Computed values

When Ca2(AsO4)Cl (space group Pbcm) is calculated with r²SCAN, the magnetization M is 0.00 μ_B/atom.
We ran GGA-PBE on VMnCoAl (space group P42/mmc) and found that its theoretical density is 6.72 g/cm^3, its decomposition energy ΔEd (compound minus competing phases) is 55 meV/atom, its cohesive energy (E_coh) is 4.82 eV per atom and its density of states at the Fermi energy is 0.46 per eV per atom.
When Ag7ZrF15 (space group Cm) is calculated with r²SCAN, the magnetization M is 0.00 μ_B/atom.
When Tl2Ag2GeTe4 (space group Fmm2) is calculated with r2SCAN+rVV10, the ΔEf is -0.19 eV per atom.
In experiments on Nb3I8 (R-3m), the volume is 31.62 Å³/atom (diffraction). When Nb3I8 (space group P3m1) is calculated with r2SCAN+D4, the cell volume per atom is 33.5 Å3/atom.
We ran r2SCAN+U on CrSbF8 (space group C2221) and found that its cell volume per atom is 14.3 Å3/atom.
When (S2OF2)(SeF4) (space group P1) is calculated with r2SCAN+D3, the calculated direct band gap is 3.38 eV.
We ran r²SCAN on RbGdF4 (space group P4/mmm) (remark: the magnetic order is undecided) and found that its magnetization M is 1.17 μ_B/atom.